Calculated properties

Formula  Space group  Case  lab value  Theory  Remark  Result
FeLa2O4  I4/mmm  -  -  r²SCAN-L  -  net magnetic moment μ 0.39 μB/atom
ZrSiTe  -  freestanding sheet  -  DFT-PBEsol  -  minimum optical phonon frequency ω_min at the Γ point (imaginary modes negative) 66.28 cm-1
VTaNa2S4  P-6  -  -  hybrid DFT (HSE06)  -  V/N 16.9 Å³ per atom
Sr2UZnO6  Fm-3m  -  -  hybrid DFT (HSE06)  -  computed E_g 3.58 eV
CuMg3Ba4  P4/mmm  -  -  PET-OMAD-S (machine-learned potential)  -  V/N 35.9 Å³ per atom
ZrSeTe  P21/m  -  -  PET-MAD-S 1.6 (machine-learned potential)  doubtful: it includes the strain energy of another functional's geometry  energy relative to the ordered C2/m structure 2.314 meV/atom
Sb4TeSe3Cl4  P3m1  -  -  r²SCAN+D3(BJ)  -  V/N 29.4 Å³ per atom
Pt5Y2P2  P4/mmm  at the lattice parameters of Y2Rh5P2  -  r²SCAN+rVV10  -  average DOS within approximately ±0.2 eV of the Fermi level 0.291 states/eV per atom
ScAgMgSe3  Cm  -  -  DFT (LDA)  doubtful: it includes the strain energy of another functional's geometry  E_f -0.99 eV/atom
Ga6InP7  I-4m2  -  -  DFT (r2SCAN)  -  computed E_g 1.74 eV
CdNa2SiSe4  I-42m  -  -  LAK  -  strong-absorption onset (α = 10 μm⁻¹) 3.138 eV; reflectivity R(λ = 589 nm) 17.14 %; optical constant n at 589 nm 2.413; extinction coefficient k at 589 nm 0.008; optical constant n at 193 nm 2.313; extinction coefficient k at 193 nm 1.211
PtZr2Si2  Immm  -  -  DFT (r2SCAN)  -  K_0 175 GPa
C2ZnN2Se2  C2/m  at 0.5 GPa  -  r²SCAN+D3(BJ)  -  V/N 18.1 Å³ per atom
MnP-type WP  -  -  volume = 14.39 Å³/atom (diffraction)  PET-OMAD-S (machine-learned potential)  -  V/N 14.3 Å³ per atom
alpha-PbO2-type SnO2  Pbcn  -4.5% biaxial strain in the (100) plane  -  WC  -  orientationally averaged effective hole mass (harmonic average) 1.155 m_e
VPtHfS6  P-31m  -  -  PBEsol+DMFT  -  max. long-lived d moment (PM state) 0.865 μB; largest unscreened (instantaneous) d-shell local moment 1.898 μB; quasiparticle mass renormalisation 1.768
C28H26N4S4  P-1  at 1.5 GPa  C28H26N4S4 (P-1) at ambient pressure: volume = 10.55 Å³/atom (133 K, diffraction)  rVV10  doubtful: the cell isn't fully relaxed  V/N 9.2 Å³ per atom
PtIrGe2Si2  R-3m  at the lattice parameters of IrNiGe2Si2  -  DFT-PBEsol  -  computed E_g 0.00 eV
Ag7Cu  P4/mmm  +1% biaxial strain in the (110) plane  -  DFT (r2SCAN)  -  V/N 16.7 Å³ per atom
Sc2Bi4O9  C2/m  -  -  EV93  -  orientationally averaged effective hole mass (harmonic average) 0.901 m_e
Mo3Ru2Cu3  R32  -  -  DFT-PBEsol  without LO-TO splitting  highest phonon wavenumber at q = 0 (without LO–TO splitting) 315 cm-1
AlCu4Sc5  P4/mmm  uniaxial [100] strain of +1.5%  -  PET-OMat-S (machine-learned potential)  -  E(ε) − E(0) 0.729 meV/atom; uniaxial normal stress (compression negative) 0.897 GPa
Cu2PtY3Mg3  P-62m  -  -  SevenNet-l3i5 (machine-learned potential)  without LO-TO splitting  highest phonon wavenumber at q = 0 (without LO–TO splitting) 237 cm-1
PbS  I4/mmm  -  PbS (rocksalt, Fm-3m): smallest direct gap = 0.41 eV (300 K)  rev-vdW-DF2  -  computed E_g^dir 1.383 eV